First-principles data

At the r2SCAN+rVV10 level, hexagonal InGaO₃ (P6₃/mmc, No. 194) shows a volume of 11 A^3/atom. In the lab, InGaO3 (P63/mmc) shows a volume of 11.42 Å³/atom (diffraction).

According to r²SCAN, La₇Pt₃ (P6₃mc, No. 186) has a volume of 31 A^3/atom.